formula	symmetry	system	theory	remark	result	observed
WSiC2	P63mc	(11-20) face, 7.7 Å thick layer	PW91	-	density of states within about 0.2 eV of the Fermi level 0.297 states/eV per atom	-
In3GaAl2As6	P3m1	neutral gallium antisite on the arsenic site (Ga_As) (site 2 of 6), pure-element reservoirs, 36-atom supercell	PBEsol+D3(BJ)	doubtful: it includes the strain energy of another functional's geometry	defect formation energy 1.92 eV	-
ZrSSe	P-3m1	free-standing 2D crystal, 2L	DFT-LDA	-	cleavage energy 0.20 J/m²	-
In2AlN3	P3m1	neutral indium antisite on the aluminum site (In_Al) (site 2 of 2), pure-element reservoirs, 36-atom supercell	DFT (PBEsol)	-	defect formation energy 2.23 eV	-
ordered Cd0.2Hg0.4Zn0.4Te	Cm	-	PBE0	-	calculated widest gap near the Fermi level 2.016 eV; calculated gap between filled and empty levels 2.016 eV	-
t-ZrO2	-	(101) face, 8.8 Å thick layer	HSE06 hybrid DFT	-	calculated band gap 5.31 eV	bulk ZrO2 (tetragonal, P42/nmc): band gap 5.8 eV
Zn3SeTe2	P3m1	-	PBEsol+D3	-	lowest optical phonon at the zone centre (negative if imaginary) 29.01 cm⁻¹	-
MoFePt2	P4/mmm	(110) face, 3.8 Å thick layer	DFT (PBE)	-	net moment 0.89 μB per atom	-
rock-salt TaC	-	-	DFT (PBEsol)	-	bulk modulus 346 GPa	bulk modulus 330 GPa (298 K, isothermal)
LiPd2Cu	Fm-3m	(110) surface, 6.4 Å film	DFT-LDA	doubtful	density of states within about 0.2 eV of the Fermi level 0.559 states/eV per atom	-
HfGe2	Cmcm	(001) surface, 7.4 Å film	DFT (PBE)	doubtful: it includes the strain energy of another functional's geometry	surface energy 1.06 J/m²	-
ordered Ga0.75Al0.25P0.25As0.75	Amm2	cadmium incorporated on the gallium sublattice (Cd_Ga) (next to 3 As and 1 P), 8.33% Cd doping	DFT (PBE)	-	lattice constant a 4.006 Å; lattice constant b 8.092 Å; lattice constant c 11.46 Å; mean distance from the doped site to its 4 nearest neighbours 2.610 Å; change in volume per atom 1.193 %	-
TiW2MoSe4Te3S	Pm	-	SCAN	-	density of states within about 0.4 eV of the Fermi level 0.284 states/eV per atom	-
AlGaMgO4	R3m	germanium incorporated on the aluminum sublattice (Ge_Al), site fraction 1/4	DFT (PBE)	doubtful	net spin moment of the cell 0.124 μB; largest spin moment on one atom 0.038 μB	-
MgZn2S3	P3m1	-	DFT (PBEsol)	-	lattice constant a 3.849 Å; lattice constant c 18.97 Å	-
GaAlO3	R-3	-	PW91	-	calculated smallest direct gap 4.254 eV	GaAlO3 (alloy, R-3c): band gap 6.45 eV (film, XPS energy-loss onset)